InGaF6 [R-3] / DFT (PBEsol) / isotropic shear modulus μ (Hill approximation): 30.37 GPa / E_Hill: 66.80 GPa / elastic constant C11: 58.46 GPa / elastic constant C12: -11.78 GPa / elastic constant C13: 27.22 GPa
BeCd6Te7 [R3], in the BeHg6Te7 lattice / PET-OMAD-S (machine-learned potential) / isotropic shear modulus μ (Hill approximation): 15.38 GPa / E_Hill: 40.99 GPa / elastic constant C11: 64.94 GPa / elastic constant C12: 30.26 GPa / elastic constant C13: 26.84 GPa / elastic constant C33: 69.68 GPa
HfSiC2 [P-4m2] / PET-MAD-S 1.6 (machine-learned potential) / isotropic shear modulus μ (Hill approximation): 61.96 GPa / E_Hill: 165.8 GPa / elastic constant C11: 306.9 GPa / elastic constant C12: 83.38 GPa / elastic constant C13: 140.7 GPa / elastic constant C33: 200.1 GPa
Co3Ni2Cu [P3m1] / PET-OMat-S (machine-learned potential) / isotropic shear modulus μ (Hill approximation): 82.29 GPa / E_Hill: 214.1 GPa / elastic constant C11: 307.1 GPa / elastic constant C12: 135.4 GPa / elastic constant C13: 98.10 GPa / elastic constant C33: 334.7 GPa
Mg2Al [Cmcm] / SevenNet-l3i5 (machine-learned potential) / isotropic shear modulus μ (Hill approximation): 8.88 GPa / E_Hill: 25.01 GPa / energy difference ΔE with respect to the C2/c phase: -1.84 meV per atom / isotropic Poisson ratio (VRH): 0.408 / speed of sound (longitudinal, polycrystalline): 5.287 km/s / polycrystalline shear wave velocity: 2.084 km/s
Sr4HgPb2 [R-3m] / SevenNet-l3i5 (machine-learned potential) / isotropic shear modulus μ (Hill approximation): 10.93 GPa / E_Hill: 28.74 GPa / elastic constant C11: 40.82 GPa / elastic constant C12: 19.67 GPa / elastic constant C13: 17.53 GPa / elastic constant C33: 42.38 GPa
Pd3Au2Al [Cmmm] / PET-OMat-S (machine-learned potential) / isotropic shear modulus μ (Hill approximation): 35.79 GPa / E_Hill: 99.27 GPa / isotropic Poisson ratio (VRH): 0.387 / speed of sound (longitudinal, polycrystalline): 3.880 km/s / polycrystalline shear wave velocity: 1.668 km/s / ΘD (elastic): 223.0 K
SnGe5Se6 [P2/m] / PET-OMat-S (machine-learned potential) / isotropic shear modulus μ (Hill approximation): 31.06 GPa / E_Hill: 78.15 GPa / isotropic Poisson ratio (VRH): 0.258 / speed of sound (longitudinal, polycrystalline): 4.122 km/s / polycrystalline shear wave velocity: 2.354 km/s / ΘD (elastic): 271.6 K
Rb2AuCuSe2 [C2/m] / DFT (PBEsol) / isotropic shear modulus μ (Hill approximation): 6.87 GPa / E_Hill: 18.16 GPa / isotropic Poisson ratio (VRH): 0.321 / speed of sound (longitudinal, polycrystalline): 2.310 km/s / polycrystalline shear wave velocity: 1.185 km/s
FePdNi [P-6m2] / MACE-MPA-0 (machine-learned potential) / isotropic shear modulus μ (Hill approximation): 66.02 GPa / E_Hill: 174.2 GPa / energy difference ΔE with respect to the C2/m phase: 64.34 meV per atom / isotropic Poisson ratio (VRH): 0.320 / speed of sound (longitudinal, polycrystalline): 5.169 km/s / polycrystalline shear wave velocity: 2.662 km/s
KB2SbO6 [R-3] / optB88-vdW / isotropic shear modulus μ (Hill approximation): 37.69 GPa / E_Hill: 95.40 GPa / elastic constant C11: 184.3 GPa / elastic constant C12: 40.90 GPa / elastic constant C13: 44.39 GPa
Co2PdPt4 [I4mm] / EAM (force field) / isotropic shear modulus μ (Hill approximation): 68.12 GPa / E_Hill: 187.3 GPa / elastic constant C11: 365.4 GPa / elastic constant C12: 186.6 GPa / elastic constant C13: 220.8 GPa / elastic constant C33: 272.7 GPa
MnNi2 [P21/m] / SevenNet-0 (machine-learned potential) / isotropic shear modulus μ (Hill approximation): 50.79 GPa / E_Hill: 138.2 GPa / isotropic Poisson ratio (VRH): 0.361 / speed of sound (longitudinal, polycrystalline): 5.266 km/s / polycrystalline shear wave velocity: 2.457 km/s / ΘD (elastic): 366.6 K
Hf2MoC2N [Imm2] / PET-MAD-S 1.6 (machine-learned potential) / isotropic shear modulus μ (Hill approximation): 136.5 GPa / E_Hill: 347.3 GPa / isotropic Poisson ratio (VRH): 0.272 / speed of sound (longitudinal, polycrystalline): 6.077 km/s / polycrystalline shear wave velocity: 3.399 km/s / ΘD (elastic): 499.0 K
SrAl2P2 [P63/mmc] / PBEsol+D3 / isotropic shear modulus μ (Hill approximation): 44.56 GPa / E_Hill: 110.1 GPa / elastic constant C11: 132.5 GPa / elastic constant C12: 40.83 GPa / elastic constant C13: 36.89 GPa / elastic constant C33: 130.6 GPa
Al4CN2S [I-42m] / SevenNet-l3i5 (machine-learned potential) / isotropic shear modulus μ (Hill approximation): 70.42 GPa / E_Hill: 183.1 GPa / elastic constant C11: 200.1 GPa / elastic constant C12: 115.9 GPa / elastic constant C13: 131.9 GPa / elastic constant C33: 223.3 GPa
ordered Sn0.5Ge0.5Te2 [P-42c] / r2SCAN meta-GGA (remark: doubtful: it relaxed to a cell whose proportions differ from the given one's by over 8%) / isotropic shear modulus μ (Hill approximation): 7.33 GPa / E_Hill: 19.21 GPa / elastic constant C11: 28.24 GPa / elastic constant C12: 4.31 GPa / elastic constant C13: 18.55 GPa
In4NAs3 [P3m1] / PET-OMat-S (machine-learned potential) / isotropic shear modulus μ (Hill approximation): 23.80 GPa / E_Hill: 62.35 GPa / elastic constant C11: 83.26 GPa / elastic constant C12: 40.41 GPa / elastic constant C13: 33.81 GPa / elastic constant C33: 110.8 GPa
MgAl2TiO6 [P-3m1] / SevenNet-0 (machine-learned potential) / isotropic shear modulus μ (Hill approximation): 34.58 GPa / E_Hill: 86.07 GPa / elastic constant C11: 258.4 GPa / elastic constant C12: 98.63 GPa / elastic constant C13: 10.24 GPa / elastic constant C33: 26.88 GPa
Sr2CuAuO4 [C2/m] / DFT (PBEsol) / isotropic shear modulus μ (Hill approximation): 33.82 GPa / E_Hill: 90.48 GPa / isotropic Poisson ratio (VRH): 0.338 / speed of sound (longitudinal, polycrystalline): 4.441 km/s / polycrystalline shear wave velocity: 2.199 km/s
FePd5 [R32] / EAM (force field) / isotropic shear modulus μ (Hill approximation): 52.77 GPa / E_Hill: 145.2 GPa / elastic constant C11: 285.8 GPa / elastic constant C12: 177.1 GPa / elastic constant C13: 133.2 GPa / elastic constant C33: 291.8 GPa
CoAgSn2 [P-3m1] / PET-OMat-S (machine-learned potential) / isotropic shear modulus μ (Hill approximation): 26.45 GPa / E_Hill: 71.20 GPa / elastic constant C11: 111.8 GPa / elastic constant C12: 67.81 GPa / elastic constant C13: 52.37 GPa / elastic constant C33: 124.0 GPa
Na3TaSeTe3 [R3m] / PET-OMat-S (machine-learned potential) / isotropic shear modulus μ (Hill approximation): 4.41 GPa / E_Hill: 12.14 GPa / elastic constant C11: 21.62 GPa / elastic constant C12: 14.13 GPa / elastic constant C13: 11.61 GPa / elastic constant C33: 29.32 GPa
copper indium diselenide [Ima2], Ima2-ordered / PET-OMat-S (machine-learned potential) / isotropic shear modulus μ (Hill approximation): 20.14 GPa / E_Hill: 53.47 GPa / highest Γ-point phonon frequency of the simulation cell: 211.4 cm-1 / relative energy E_rel (reference: P-4m2 ordering): 24.49 meV per atom / isotropic Poisson ratio (VRH): 0.327 / speed of sound (longitudinal, polycrystalline): 3.773 km/s; vs observed: CuInSe2 (I-42d): shear modulus = 21.81 GPa (polycrystal, 295 K, from pulse-echo speeds of sound), Poisson's ratio = 0.35 (polycrystal, 295 K, from pulse-echo speeds of sound), longitudinal speed of sound = 4.143 km/s (polycrystal, 295 K, ultrasonic pulse-echo); CuInSe2 (chalcopyrite, I-42d): Young's modulus = 68.8 GPa (ultrasound)
CdSnCl6 [P312] / PBEsol+D3 / isotropic shear modulus μ (Hill approximation): 17.26 GPa / E_Hill: 45.68 GPa / elastic constant C11: 64.91 GPa / elastic constant C12: 31.09 GPa / elastic constant C13: 32.29 GPa
GaB3P2Sb2 [Amm2] / PET-OMAD-S (machine-learned potential) / isotropic shear modulus μ (Hill approximation): 59.86 GPa / E_Hill: 150.9 GPa / isotropic Poisson ratio (VRH): 0.261 / Vickers hardness (empirical model): 9.039 GPa / speed of sound (longitudinal, polycrystalline): 5.995 km/s / polycrystalline shear wave velocity: 3.412 km/s
ordered In0.2Ga0.8As0.2P0.2Sb0.6 [P1] / MACE-MPA-0 (machine-learned potential) / isotropic shear modulus μ (Hill approximation): 25.71 GPa / E_Hill: 65.98 GPa / isotropic Poisson ratio (VRH): 0.283 / Vickers hardness (empirical model): 3.882 GPa / speed of sound (longitudinal, polycrystalline): 4.043 km/s / polycrystalline shear wave velocity: 2.223 km/s
PdRuF6 [P312] / MACE-MPA-0 (machine-learned potential) / isotropic shear modulus μ (Hill approximation): 19.34 GPa / E_Hill: 50.32 GPa / elastic constant C11: 66.00 GPa / elastic constant C12: 30.63 GPa / elastic constant C13: 28.47 GPa / elastic constant C33: 72.79 GPa
Nb8Mo [I4/mmm] / GFN1-xTB (tight binding) / isotropic shear modulus μ (Hill approximation): 39.90 GPa / E_Hill: 105.7 GPa / elastic constant C11: 143.3 GPa / elastic constant C12: 77.00 GPa / elastic constant C13: 79.66 GPa / elastic constant C33: 146.5 GPa
TiRu3 [Imm2] / PET-OMat-S (machine-learned potential) / isotropic shear modulus μ (Hill approximation): 52.81 GPa / E_Hill: 146.6 GPa / isotropic Poisson ratio (VRH): 0.388 / speed of sound (longitudinal, polycrystalline): 5.315 km/s / polycrystalline shear wave velocity: 2.272 km/s / ΘD (elastic): 315.3 K
AsBi [C2/m] / r2SCAN meta-GGA (remark: doubtful: it relaxed to a cell whose proportions differ from the given one's by over 8%) / isotropic shear modulus μ (Hill approximation): 13.69 GPa / E_Hill: 35.07 GPa / isotropic Poisson ratio (VRH): 0.281 / speed of sound (longitudinal, polycrystalline): 2.413 km/s / polycrystalline shear wave velocity: 1.332 km/s / ΘD (elastic): 141.3 K
Cs3RhF6 [R-3] / PET-MAD-S 1.6 (machine-learned potential) / isotropic shear modulus μ (Hill approximation): 9.11 GPa / E_Hill: 25.14 GPa / energy difference ΔE with respect to the C2/m phase: -0.15 meV per atom / isotropic Poisson ratio (VRH): 0.380 / speed of sound (longitudinal, polycrystalline): 3.132 km/s / polycrystalline shear wave velocity: 1.376 km/s